When Gd3MgAlSi3O10N2 in I41/a is calculated with r²SCAN, the volume is 11.1 Å³/atom.

We ran r2SCAN+U+rVV10 on BaNiO2 in Cmcm and found that its net moment is 0.00 μB/atom.

When TlZnRhSe3 in R3m is calculated with r²SCAN, the volume is 23.0 Å³/atom.

We ran the study of doping limits (r2SCAN, against HSE06's band edges) on silver(III) oxide in Fdd2 and found that its p-type doping limit above the valence-band top is 0.67 eV and its n-type doping limit below the conduction-band bottom is -1.26 eV.

We ran r²SCAN on PrCo2P2 in I4/mmm and found that its energy of formation is -0.98 eV/atom.

When Mg4BeGa4 (20-1) in C2/m (slab: large) is calculated with RPBE, the adsorption energy of Cl by RPBE is -1.70 eV, the adsorption energy of OH by RPBE is -1.17 eV and the adsorption energy of Cl less that of OH by RPBE is -0.53 eV.

When EuTa7O19 in P321 is calculated with HSE, the calculated least direct gap is 2.07 eV.

We ran r²SCAN on Ni3GeSb in Pnma and found that its shear modulus is 59 GPa and its Young's modulus is 157 GPa.

We ran r²SCAN on the (10-16) surface of La3InTh2N4 in P63/mmc and found that its surface energy is 1.03 J/m2.

When Y4ScN5 (101) in C2/m is calculated with r2SCAN+rVV10, the surface energy is 1.34 J/m2.

We ran r2SCAN+U on Tl4Ca8FeTiNb10O39 in P1 and found that its bulk modulus is 74 GPa.

When AlTiO3 in Cc is calculated with r2SCAN+U, the largest atomic moment is 0.70 μB, the magnetisation is 0.24 T and the lead of parallel spins over the best other order is 2 meV per magnetic atom.

When Na2HgSe2 in C2/m is calculated with r2SCAN+rVV10, the density is 5.11 g/cm³, the energy above competing phases is 17 meV/atom and the cohesive energy is 2.55 eV/atom.

When Nb4CrSi3 in I4/mcm is calculated with r²SCAN, the energy of formation is -0.64 eV/atom.

When RaHfN2 in Pbca is calculated with r²SCAN, the net moment is 0.00 μB/atom.

When Pr5As2O10Cl in C2/m is calculated with r²SCAN, the bulk modulus is 97 GPa.

We ran r²SCAN on BaSc6Se9 in P-31m and found that its density is 4.37 g/cm³, its energy above competing phases is 26 meV/atom, its cohesive energy is 5.06 eV/atom and its states at Fermi level is 0.33 per eV per atom.

We ran r²SCAN on rubidium indium diselenide in I-42d and found that its density is 4.34 g/cm³, its energy above competing phases is 48 meV/atom and its cohesive energy is 3.13 eV/atom.

We ran r²SCAN on CuAlP4 in P21/c and found that its shear modulus is 48 GPa and its Young's modulus is 121 GPa.

We ran a search for surface states (r2SCAN) on Zn4Be6Ge3Si7N20 in Pm and found that its calculated gap at the face is 3.54 eV.

When Sc5O3N3 in Cmcm is calculated with r²SCAN, the volume is 11.3 Å³/atom.

When Cu(NH3)2Br in C2/c is calculated with r2SCAN+rVV10, the volume is 10.9 Å³/atom. Measurements on it find a volume of 11.30 Å³/atom (100 K, diffraction).

When Be3B7N7Te3 in P-3 is calculated with r²SCAN, the density is 3.48 g/cm³ and the cohesive energy is 5.82 eV/atom.

When 2H-silicon carbide in P63mc is calculated with the study of doping limits (r2SCAN, against HSE06's band edges), the p-type doping limit above the valence-band top is -0.79 eV and the n-type doping limit below the conduction-band bottom is -1.14 eV.

We ran r²SCAN on the (021) surface of Ag9Cu3V4O16 in P1 and found that its surface energy is 0.45 J/m2.

When indium(I) selenide in P63/mmc is calculated with r²SCAN, the density is 6.07 g/cm³, the energy above competing phases is 81 meV/atom, the cohesive energy is 2.81 eV/atom and the states at Fermi level is 0.25 per eV per atom. Measurements on In2Se (phase not stated) find a density of 6.17 g/cm³.

We ran r2SCAN+U on Sr8Mn7TaSe8O48 in C2 and found that its volume is 12.7 Å³/atom.

We ran r²SCAN on corundum-type Mg4Ta2O9 (0001) in P-3c1 and found that its semilocal ionisation energy is 5.71 eV and its semilocal electron affinity is 0.86 eV.

We ran r²SCAN on the (010) surface of AlCrTa2O8 in Cmm2 and found that its ionization energy is 6.53 eV.

We ran HSE on Ba12Lu22AgScO48 in P1 and found that its calculated band gap with spin-orbit coupling is 1.58 eV.

We ran r2SCAN+rVV10 on the (001) surface of AgHgCdTe3 in C2/m and found that its surface energy is 0.25 J/m2.

We ran r²SCAN on Y12Co35GaB24 in Cmmm and found that its bulk modulus is 203 GPa.